Calculated properties

LuNiBi (space group F4̄3m) (in the LuNiSb lattice) was studied in PBEsol, where its net magnetic moment μ equals 0.00 μB per atom. Na₂FeF₅ (space group C2/c) was studied in PBE+U, where its net magnetic moment μ equals 0.00 μB per atom. Measurements on Ni (fcc, Fm-3m) find a saturation moment per atom of 0.6 μB. hcp nickel (space group P6₃/mmc) was studied in rSCAN, where its net magnetic moment μ equals 0.70 μB per atom. Within r²SCAN, ZrCrN₂ (space group P4/mmm) (in the ZrTiN₂ lattice) is found to have a net magnetic moment μ of 0.79 μB per atom. Within PBEsol, RbZrFeAs₂ (space group I4̄m2) (AFM, alternating (001) planes) is found to have a net magnetic moment μ of 0.00 μB per atom. MnCoAsBr (space group P3m1) (at 4 GPa) was studied in AM05, where its net magnetic moment μ equals 0.64 μB per atom. Sr6FeNi3O12 (space group R32) was studied in r²SCAN, where its net magnetic moment μ equals 0.27 μB per atom. Within r²SCAN, Mn₃Ni₂AgP₃ (space group Amm2) (+1.6% (001) biaxial strain) is found to have a net magnetic moment μ of 1.10 μB per atom. Within r²SCAN, Sr₃MnTaO₇ (space group Aea2) is found to have a net magnetic moment μ of 0.33 μB per atom. CoCu (space group Cmmm) (at 20 GPa) was studied in r²SCAN, where its net magnetic moment μ equals 0.84 μB per atom. In experiments on BaFeO3 (Pm-3m), the saturation moment per atom is 0.7 μB (cubic perovskite, powder, in a saturating field, magnetisation). Within PBE, cubic BaFeO₃ is found to have a net magnetic moment μ of 0.70 μB per atom. PtPd₄CoSi₃ (space group Pm) (sheared by +6.75% between the [001] and [010] axes) was studied in PBEsol, where its net magnetic moment μ equals 0.08 μB per atom. Within PBE+D3(BJ), Mg₂CuHgO₄ (space group R3m) is found to have a net magnetic moment μ of 0.13 μB per atom. MnFePtCo (space group Pmmm) (+1% biaxial (100) strain at constant perpendicular cell length) was studied in PBEsol, where its net magnetic moment μ equals 0.00 μB per atom. Mn4Te3Se (space group R-3m) (+0.75% uniaxial strain along [0001]) was studied in PBEsol, where its net magnetic moment μ equals 0.00 μB per atom. Within PBE, MgCu₅O₆ (space group Cm) is found to have a net magnetic moment μ of 0.15 μB per atom.